Computed values

With r2SCAN+rVV10, we obtain for a free-standing 2D crystal of monoclinic HfZr2SnSe8 (space group C2/m) (2L) a calculated minimum direct band gap of 1.062 eV.

Calculations on the (11-20) facet of trigonal Mg3SSe2 (space group P3m1) (6.2 Å slab) with HSE06@PBE yield a calculated minimum direct band gap of 3.636 eV.

Calculations on the (110) surface of zinc-blende CdS (space group F-43m) (12.6 Å film) with GLLB-SC yield a calculated minimum direct band gap of 2.812 eV. Measurements on bulk CdS (sphalerite, F-43m) find a band gap of 2.42 eV (298 K).

With HSE03, we obtain for GeSb2Se4 (space group R3m) (remark: doubtful: the step to a band edge, which was taken from another method's bands, may not hold here) a calculated minimum direct band gap of 0.298 eV.

With HSE, we obtain for diamond-cubic germanium (space group Fd-3m) a calculated minimum direct band gap of 0.307 eV.

Calculations on the (110) surface of Si2N2O (space group Cmc21) (4.7 Å film) with HSE06@PBE yield a calculated minimum direct band gap of 5.060 eV.

Calculations on a free-standing 2D crystal of rhombohedral zirconium nitride chloride (ZrNCl) (space group R-3m) (1-layer slab) with HSEsol yield a calculated minimum direct band gap of 3.215 eV. Experimentally, bulk ZrNCl (R-3m) has a smallest direct gap of 3.4 eV (at an unstated temperature, by optical absorption).

With HSE06@PBE, we obtain for a free-standing 2D crystal of orthorhombic lead(II) oxide (PbO) (space group Pmn21) (3L) (remark: doubtful: the k-points may have missed a band edge, or a crossing of bands) a calculated minimum direct band gap of 2.932 eV. In experiments on bulk PbO (P4/nmm), the smallest direct gap is 2.84 eV (300 K, optical absorption).

With optB88-vdW, we obtain for a sheet of WMoSe4 (space group Pmmn) (2 layers) a calculated minimum direct band gap of 1.338 eV. In experiments on bulk WMoSe4 (alloy, P63/mmc), the smallest direct gap is 1.56 eV (optical absorption at room temperature).

Calculations on the (010) surface of InGaAl2P4 (space group Cm) (7.9 Å film) with r²SCAN yield a calculated minimum direct band gap of 1.937 eV.

Calculations on a free-standing 2D crystal of rhombohedral tungsten disulfide (2L) with DFT-LDA yield a calculated minimum direct band gap of 1.899 eV. When bulk WS2 (3R, R3m) is measured, the smallest direct gap is 2.06 eV (77 K, A exciton transition energy, exciton binding not added).

Calculations on the (010) facet of monoclinic CuGaSSe (space group Cc) (7.7 Å slab) with HSE yield a calculated minimum direct band gap of 2.420 eV. As measured, bulk CuGaSSe (I-42d) has an optical gap of 1.92 eV (absorption).

Calculations on the (10-11) surface of Li6TeO6 (space group R-3) (10.0 Å film) with GGA-PBEsol yield a calculated minimum direct band gap of 2.717 eV.

Calculations on the (11-20) surface of GeSiCSn (space group R3m) (7.4 Å film) with GGA-PBEsol (remark: doubtful: the gap is so narrow that the bands may be crossed or inverted) yield a calculated minimum direct band gap of 0.243 eV.

With rev-vdW-DF2, we obtain for a free-standing 2D crystal of berndtite (tin disulfide) (space group P-3m1) (2L) a calculated minimum direct band gap of 1.673 eV. When bulk SnS2 (P-3m1) is measured, the smallest direct gap is 2.88 eV (optical measurement).

Calculations on the (010) surface of ZrSiN2O (space group Cc) (5.7 Å film) with GGA-PBE yield a calculated minimum direct band gap of 2.456 eV.

With GLLB-SC, we obtain for the (11-20) facet of rhombohedral CuInPI (space group R3m) (18.6 Å slab) a calculated minimum direct band gap of 1.964 eV.

With HSEsol, we obtain for the (11-20) facet of rhombohedral rubidium hexafluoroantimonate (RbSbF6) (space group R-3) (11.6 Å slab) a calculated minimum direct band gap of 7.599 eV.

With r²SCAN, we obtain for the (010) facet of monoclinic Ge3Sn (space group P21/m) (film thickness: 8.2 Å, termination: H) a calculated minimum direct band gap of 1.435 eV.

Calculations on the (11-20) surface of SrCuP (space group P63/mmc) (4.1 Å film) with r²SCAN yield a calculated minimum direct band gap of 1.132 eV.

With GGA-PBE, we obtain for the (11-20) surface of LaLuO3 (space group P3m1) (3.8 Å film) a calculated minimum direct band gap of 3.101 eV. In the lab, bulk LaLuO3 (perovskite, Pnma) shows an optical gap of 5.6 eV.

Calculations on the (010) facet of monoclinic HZO (HfZrO4) (space group Pc) (5.2 Å slab) with HSE (remark: doubtful: the cells may differ in a second way, such as a distortion that only some of them made, so their differences needn't come from the stated change) yield a calculated minimum direct band gap of 5.488 eV.

Calculations on orthorhombic BaSrF2Cl2 (space group Imma) with HSE06@PBE yield a calculated minimum direct band gap of 7.088 eV.

With HSE06@PBE, we obtain for a (10-10) film of InN (about 12 Å thick, with Al for the outermost In) a calculated minimum direct band gap of 1.127 eV.

Calculations on pyrite-type osmium disulfide with HSE yield a calculated minimum direct band gap of 0.994 eV.

With r²SCAN, we obtain for the (010) surface of BaPI (space group Cc) (7.6 Å film) (remark: doubtful: the cells may differ in a second way, such as a distortion that only some of them made, so their differences needn't come from the stated change) a calculated minimum direct band gap of 0.514 eV.

Calculations on a free-standing 2D crystal of orthorhombic lead bromide (PbBr2) (space group Cmce) (2L) with LAK yield a calculated minimum direct band gap of 3.392 eV. When bulk PbBr2 (Pnma) is measured, the band gap is 4.1 eV (8 K, two-photon excitation spectroscopy).

Calculations on thortveitite-type cadmium pyroarsenate (space group C2/m) with GGA-PBE yield a calculated minimum direct band gap of 1.837 eV.

Calculations on the (100) facet of monoclinic YSc5N6 (space group C2/m) (6.9 Å slab) with GGA-PBE yield a calculated minimum direct band gap of 0.219 eV.

With r²SCAN, we obtain for monoclinic ZrTiS4 (space group P21/m) a calculated minimum direct band gap of 0.756 eV.

Calculations on the (001) facet of galena (lead sulfide) (5.9 Å slab) with DFT-LDA yield a calculated minimum direct band gap of 1.510 eV. Measurements on bulk PbS (rocksalt, Fm-3m) find a smallest direct gap of 0.41 eV (300 K).

With DFT-LDA, we obtain for a sheet of InGaS2 (space group R3m) (1 layer) a calculated minimum direct band gap of 1.901 eV.